Simulation summary

Mg2ZnP2 (Cm) / HSEsol / calculated least direct gap: 1.98 eV / density: 3.23 g/cm³
AgAuTe4 (P2/c) / HSE / calculated least direct gap: 0.71 eV
AgBi3O4Br2 (Amm2) / r2SCANh / calculated least direct gap: 3.04 eV / density: 8.19 g/cm³ / energy above competing phases: 11 meV/atom
Na3ReO5 (P3_121) / HSE / calculated least direct gap: 4.11 eV / calculated band gap with spin-orbit coupling: 4.05 eV / density: 4.61 g/cm³ / energy above competing phases: -20 meV/atom
mercuric telluride (Pnma) / HSE / calculated least direct gap: 1.40 eV [expt.: HgTe (F-43m): band gap 0 eV (a semimetal, at an unstated temperature)]
Mn2CrO4 spinel (Fd-3m) / r2SCAN+U / calculated least direct gap: 0.47 eV
Rb2PdI2Br4 (I4/mmm) / HSE / calculated least direct gap: 0.75 eV
Tl2Ag2HfSe4 (P4_2/nnm) / HSE / calculated least direct gap: 2.55 eV
LiCaPO4 (P31c) / r2SCAN0 / calculated least direct gap: 8.12 eV / density: 2.95 g/cm³ / energy above competing phases: 5 meV/atom
SrGe2O5 (P-1) / HSE / calculated least direct gap: 4.39 eV / density: 5.40 g/cm³ / energy above competing phases: 26 meV/atom
antiperovskite Ca3SbN / HSE / calculated least direct gap: 1.09 eV
Mg2Hf5O12 (P-1) / r²SCAN / calculated least direct gap: 5.16 eV
Cs2HfHgPo4 (I-42m) / r2SCAN+rVV10 / calculated least direct gap: 1.96 eV
beryllium sulphate (P3_121) / HSE / calculated least direct gap: 9.21 eV
CsBa3PbBi (Pmc21) / HSE / calculated least direct gap: 0.39 eV
AgFe2OF5 (Imm2) / HSE / calculated least direct gap: 3.69 eV / density: 4.66 g/cm³